Simulation summary

When Ca2MgZn3O6 (space group R3) (-3% biaxial strain in the (0001) plane, other dimensions held) is calculated with HSE06@PBE, the computed band gap is 3.53 eV.
We ran optB88-vdW on monoclinic KBSe₂ (space group Cm, monoclinic) (at a pressure of 5 GPa) and found that its computed band gap is 0.00 eV.
When CrVO4 (space group Cmmm) (-1% uniaxial strain along [001]) is calculated with PBE, the computed band gap is 0.00 eV. When CrVO4 (Cmcm) is measured, the optical gap is 2.62 eV (from a Tauc plot for direct transitions, at room temperature, by optical absorption, on a pressed polycrystalline pellet).
We ran LDA on rhombohedral InCrO₃ (space group R3c, rhombohedral) ((112̄0) biaxial strain, ε = +1%) and found that its computed band gap is 0.68 eV.
We ran LAK on orthorhombic TaNbMo₂P₄ (space group Pmm2, orthorhombic) and found that its computed band gap is 0.00 eV.
When orthorhombic Pb₄Cd₂Se₄TeS (space group Amm2, orthorhombic) is calculated with r²SCAN, the computed band gap is 0.00 eV.
When orthorhombic SiGe (space group Ama2, orthorhombic) (ε_[010] = +1%, uniaxial) is calculated with GFN1-xTB (tight binding), the computed band gap is 0.15 eV. When Si0.5Ge0.5 (alloy, amorphous) is measured, the optical gap is 1.45 eV (film, hydrogenated a-Si,Ge:H, about 50 at.% Ge, glow discharge, Tauc plot).
When monoclinic GaSn₁₁ (space group Cm, monoclinic) is calculated with LDA, the computed band gap is 0.00 eV.
We ran HSE06 on an ultrathin sheet of C (biaxial in-plane strain ε = -1%) and found that its computed band gap is 0.00 eV.
We ran r²SCAN on rhombohedral Cd₄SnSeTe₄ (space group R3m, rhombohedral) and found that its computed band gap is 0.00 eV.
We ran MS2 on orthorhombic Pd₃Nb₂Se₈ (space group Pbam, orthorhombic) and found that its computed band gap is 0.67 eV.
When orthorhombic B₂NSb (space group Imm2, orthorhombic) is calculated with rev-vdW-DF2, the computed band gap is 0.00 eV.